Crystal	Space group	System	Theory	Remark	Result	experiment
α-molybdenum ditelluride	-	uniaxial [0001] strain of -0.5%	mBEEF	-	calculated E_gap 0.9 eV	unstrained MoTe2 (2H hexagonal, P63/mmc): band gap 0.83 eV
sodium hydrogen selenate	No. 82	-	DD-r2SCANH	-	calculated direct gap Eg,dir 7.093 eV	-
NaHgSbO4	I-4	-	GAM	doubtful: it includes the strain energy of another functional's geometry	E_form -1.0 eV atom⁻¹	-
AgAu	Pmma	-	r2SCAN+SOC	-	volume 17 Å^3/atom	-
PbSi7	Cmm2	-	HSE06	doubtful: it includes the strain energy of another functional's geometry	E_form 0.2 eV atom⁻¹	-
LaAlCl6	Fm-3m	-	r2SCAN	-	softest optical mode frequency at q = 0 (negative if unstable) -45.97 cm-1	-
WTi2	No. 139	-	PET-OMAD-S (machine-learned potential)	-	stiffness matrix element C44 16.91 GPa; Poisson's ratio (Hill) 0.421; longitudinal sound velocity vl (polycrystalline) 4.113 km/s; transverse sound velocity vt of the polycrystalline aggregate 1.522 km/s; elastic Debye temperature θD 203.9 K	-
ZrHf3O8	No. 115	(100) plane strained biaxially by -1.5%	r2SCAN	-	volume 11 Å^3/atom	-
Au2SrBaP2	No. 164	-	PBEsol	-	E_form -0.9 eV atom⁻¹	-
ScAgCuIn	F-43m	-2% biaxial strain in the (001) plane	r2SCAN	-	volume 18 Å^3/atom	-
ilmenite-type zinc metagermanate	No. 148	-	PBEsol	without LO-TO splitting	highest-frequency Γ mode without LO–TO splitting 676 cm-1	-
Hf3S3Se2Te	P3m1	+2.25% biaxial strain in the (0001) plane	r2SCAN+D3(BJ)	without LO-TO splitting	highest-frequency Γ mode without LO–TO splitting 304 cm-1	-
CaSeO4	I-4	-	PBEsol	-	Voigt–Reuss–Hill shear modulus 1.70 GPa; Hill Young's modulus EH 4.61 GPa; Poisson's ratio (Hill) 0.356; longitudinal sound velocity vl (polycrystalline) 1.947 km/s; transverse sound velocity vt of the polycrystalline aggregate 0.921 km/s; elastic Debye temperature θD 105.2 K	-
Na2CdPb	F-43m	-	PBEsol	without LO-TO splitting	highest-frequency Γ mode without LO–TO splitting 171 cm-1	-
Zn2KRbP2	No. 164	-	WC	-	average electron effective mass 0.14 mₑ	-
ZnTiZr2	No. 123	-	HSE06	-	softest optical mode frequency at q = 0 (negative if unstable) 118.3 cm-1	-
NiCuNbMg	No. 216	-	LDA	-	softest optical mode frequency at q = 0 (negative if unstable) 131.8 cm-1	-
Cd3MgS2Se2	No. 160	4.5 GPa	r2SCAN	without LO-TO splitting	highest-frequency Γ mode without LO–TO splitting 343 cm-1	-
Pd2NbTa	No. 123	-	PBEsol+DMFT	-	maximum dynamically screened moment of a d shell in the paramagnetic state 0.149 μB; maximum equal-time d-shell moment 1.754 μB; effective mass enhancement 1.079	-
AlInZr4	No. 187	-	PBEsol	-	bulk modulus 109 GPa	-
AgRhMg4	No. 123	-	r2SCAN	without LO-TO splitting	highest-frequency Γ mode without LO–TO splitting 342 cm-1	-
InB2AlN4	I-4	-	HSE06	-	calculated direct gap Eg,dir 4.364 eV	-
ZnSnSe2	No. 160	-	rev-vdW-DF2	-	average electron effective mass 0.17 mₑ	-
RhSn2	Fm-3m	-2% biaxial strain in the (001) plane	HISS	-	volume 20 Å^3/atom	unstrained RhSn2 (I4/mcm): volume 19.25 Å³/atom (diffraction)